DFT results

r²SCAN0 run on SiO2 [R32] finished: calculated bandgap = 8.65 eV; vs lab value: SiO2 (phase not stated): band gap = 9.0 eV (300 K)
r2SCAN run on V2WO6 [P-31m, #162] finished: mass density = 6.96 g/cm3, energy relative to competing phases = 25 meV per atom, E_coh = 6.33 eV per atom, electronic DOS g(EF) = 0.29 per eV per atom; vs lab value: V2WO6 (trirutile, P42/mnm): density = 6.64 g/cm³ (powder, X-ray density)
r2SCAN run on Pd3Zn [Pm-3m, #221] finished: mass density = 11.00 g/cm3, energy relative to competing phases = 44 meV per atom, E_coh = 3.76 eV per atom, electronic DOS g(EF) = 1.00 per eV per atom
PBE run on TlSn2IrS6 [P63/mcm] finished: mean atomic volume = 28.5 Å^3/atom
r²SCAN+rVV10 run on VIBr2 [Cmcm, #63] finished: maximum local magnetic moment = 1.84 Bohr magnetons
r2SCAN run on Rb3YF6 [I4/mmm, #139] finished: mean atomic volume = 23.5 Å^3/atom; vs lab value: volume = 20.16 Å³/atom (diffraction)
r2SCAN run on Sr2Co2O5 [Cc, #9] finished: maximum local magnetic moment = 2.69 Bohr magnetons, spontaneous magnetization = 0.00 T, E(lowest non-FM order) − E(FM) = -94 meV per magnetic atom; vs lab value: SrCoO2.5 (Ima2): ordered moment = 3.12 μB (for Co, give or take 0.13, the larger of two, on the octahedral site, at 10 K, by neutron diffraction, on a powder)
r2SCAN run on K3AlH6 [P21/c, #14] finished: mean atomic volume = 15.2 Å^3/atom
the learned potential PET-OMATPES, at its own relaxed structure and not DFT's run on Y3Fe4O12 [Pm, #6] finished: V0 (MLIP-relaxed structure) = 11.12 Å^3/atom, MLFF-predicted E_form after MLFF relaxation = -2.392 eV per atom, machine-learned force field energy above the hull of competing phases at MLFF-optimised geometries = 47 meV per atom
r2SCAN run on MoCrP [Pnma, #62] finished: bulk modulus = 202 GPa
r²SCAN+rVV10 run on La2TcFeSi2 [P-4m2, #115] finished: mass density = 6.46 g/cm3, energy relative to competing phases = 46 meV per atom, E_coh = 5.49 eV per atom, electronic DOS g(EF) = 0.49 per eV per atom
r²SCAN+rVV10 run on U2PN [C2/m, #12] finished: magnetic moment = 0.00 μ_B/atom
PBEsol run on LaGe2 [P-3m1, #164] finished: mean atomic volume = 23.2 Å^3/atom
r²SCAN+rVV10 run on orthorhombic BaVS3 [Cmc21, #36] finished: mass density = 4.22 g/cm3, energy relative to competing phases = 3 meV per atom, E_coh = 4.96 eV per atom; vs lab value: BaVS3 (hexagonal, P63/mmc): density = 4.28 g/cm³ (X-ray diffraction)
HSE06 run on RbAuO [I4/mmm, #139] finished: calculated bandgap = 2.70 eV
r²SCAN+rVV10 run on vacancy-ordered double perovskite Rb2ZrI6 [Fm-3m] finished: E_f = -1.40 eV per atom